| formula | space group | experiment | functional | remark | ΔHf [eV/atom] |
|---|---|---|---|---|---|
| Cs2MnCoI6 | P-3m1 | - | PET-OMat-S (machine-learned potential) | - | -0.90 |
| zinc-blende GeSi | No. 216 | - | r²SCAN | - | 0.02 |
| AgIr6Ni | No. 187 | - | revTPSS | doubtful: it includes the strain energy of another functional's geometry | 0.35 |
| As2Pd2Sr | No. 129 | - | MS2 | doubtful: it includes the strain energy of another functional's geometry | -0.80 |
| Ge3HfSrZn6 | No. 174 | - | GGA-PBE | doubtful: it includes the strain energy of another functional's geometry | -0.23 |
| cubic CsI3Pb | - | CsI3Pb (Pnma): formation enthalpy = -538.9 kJ/mol, or -1.117 eV/atom (solution calorimetry in DMSO) | GGA-PBE | doubtful: it includes the strain energy of another functional's geometry | -1.13 |
| AsGa2N | No. 156 | - | PET-MAD-S 1.6 (machine-learned potential) | - | -0.20 |
| Al2AsP | No. 160 | - | GGA-PBEsol | - | -0.51 |
| O3PbSr | No. 140 | O3PbSr (Pnma): formation enthalpy = -949.4 kJ/mol (powder, 298.15 K, isoperibol solution calorimetry in 6M HCl) | SevenNet-0 (machine-learned potential) | - | -1.74 |
| Mn2SeTe | No. 10 | - | PET-OMat-S (machine-learned potential) | - | -0.18 |
| WMoN2 | R3 | - | GGA-PBEsol | - | -0.50 |
| NbW5 | No. 65 | - | GGA-PBEsol | - | -0.03 |
| In2NSb | No. 160 | - | DFT-LDA | - | 0.19 |
| O6Si2Zr | No. 21 | - | SCAN | doubtful: it includes the strain energy of another functional's geometry | -3.20 |
| AlNbO4 | No. 115 | - | GGA-PBEsol | - | -2.72 |
| CuLiO | No. 63 | CuLiO (I4/mmm): formation enthalpy = -391.1 kJ/mol (powder, 298 K, HCl solution calorimetry at room temperature) | rSCAN | doubtful: it includes the strain energy of another functional's geometry | -1.16 |
| Cu3HfSe4Tl | No. 215 | - | GGA-PBEsol | - | -0.39 |
| CN3Nb4 | No. 65 | - | r²SCAN | - | -1.07 |
| CuPt-ordered AsIn2Sb | No. 160 | - | GGA-PBE | - | -0.16 |
| Al5Nb | No. 182 | - | GGA-PBE | - | -0.21 |
| Hf3Si4Zr | No. 6 | - | GGA-PBE | - | -0.85 |
| GaGe2SbTe5 | No. 156 | - | rVV10 | - | -0.11 |
| N2WZr | No. 187 | - | GGA-PBEsol | - | -1.09 |
| TaOSe | Pmn21 | - | GGA-PBEsol | - | -1.43 |